First-principles data

Calculations on ZrNbTaAu2 [Cmcm] with GGA-PBEsol yield a volume of 18 Å³ per atom. Calculations on 2H-tantalum disulfide with rev-vdW-DF2 yield a volume of 19 Å³ per atom. In experiments on TaS2 (P63/mmc), the volume is 19.18 Å³/atom (diffraction). Calculations on Sr2AsI [R-3m] with PET-OMAD-S (machine-learned potential) yield a volume of 35 Å³ per atom. With MACE-MPA-0 (machine-learned potential), we obtain for LaYNi7 [R3m] a volume of 15 Å³ per atom. With HSE, we obtain for Mg2Ag3PdZn2 [Fmmm, #69] a volume of 17 Å³ per atom. With PET-MAD-S 1.6+D3(BJ) (machine-learned potential), we obtain for Cs2SnHg2Te4 [C2/m, #12] a volume of 37 Å³ per atom. With GGA-PBEsol, we obtain for MoPb3O8 [Immm, #71] a volume of 14 Å³ per atom. Calculations on HfZr2S5Te [P1, #1] with r2SCAN+D3(BJ) yield a volume of 24 Å³ per atom. With HSE, we obtain for Ca3Ni7Si2 [R-3m, #166] a volume of 15 Å³ per atom. Calculations on TaCrFe2Ir12 [Pmm2, #25] with r²SCAN (remark: not the ground state) yield a volume of 14 Å³ per atom. Calculations on magnesium orthosilicate (Mg2SiO4) [P-3m1, #164] with r²SCAN yield a volume of 10 Å³ per atom. When Mg2SiO4 (Pnma) is measured, the volume is 10.31 Å³/atom (77 K, diffraction). Calculations on Ag2Sn2Si3GeTe8 [C2/m] with GGA-PBEsol yield a volume of 25 Å³ per atom. With GGA-PBEsol, we obtain for Hf4Ti2SiGe3 [Amm2, #38] a volume of 17 Å³ per atom. Calculations on Sr2Pb4TeSe5 [C2/m, #12] with HISS yield a volume of 31 Å³ per atom. Calculations on Ag2Al2SO3 [C2, #5] with GGA-PBEsol yield a volume of 14 Å³ per atom. Calculations on CdHgV2O6 [P1, #1] with rev-vdW-DF2 yield a volume of 15 Å³ per atom.